Computed values

formula & symmetry & system & functional & mean atomic volume [A^3/atom] & experiment \\
\hline
Nb2Mo3 & No. 166 & - & optB88-vdW & 16.7 & - \\
hexagonal lanthanum trichloride & - & -4.5% biaxial strain in the (0001) plane & PET-OMat-S (machine-learned potential) & 25.9 & - \\
Hf2Ge & No. 140 & - & PET-OMat-S (machine-learned potential) & 19.4 & - \\
Cd2STe & R3m & - & PBEsol & 29.3 & - \\
L12 TiPd3 & No. 221 & - & LDA & 14.1 & volume = 13.94 Å³/atom (diffraction) \\
ordered In0.5Ga0.5N & No. 115 & - & LDA & 12.9 & - \\
PtS (platinous sulfide) & No. 131 & -1.5% uniaxial strain along [001] & PBEsol & 18.3 & unstrained PtS (P42/mmc): volume = 18.36 Å³/atom (diffraction) \\
ZnO (zinc monoxide) & No. 216 & +3% biaxial strain in the (111) plane & LDA & 11.9 & unstrained ZnO (P63mc): volume = 11.90 Å³/atom (293 K, diffraction) \\
zinc-blende silver monobromide & - & - & PBEsol & 28.9 & AgBr (Fm-3m): volume = 24.04 Å³/atom (diffraction) \\
ordered InP0.5As0.5 & No. 115 & - & PBE+D3 & 27.6 & - \\
RbLaS2 & No. 166 & - & PBEsol & 29.7 & volume = 30.54 Å³/atom (293 K, diffraction) \\
Cs2SnI6 & Fm-3m & - & revTPSS & 46.4 & volume = 43.67 Å³/atom (293 K, diffraction) \\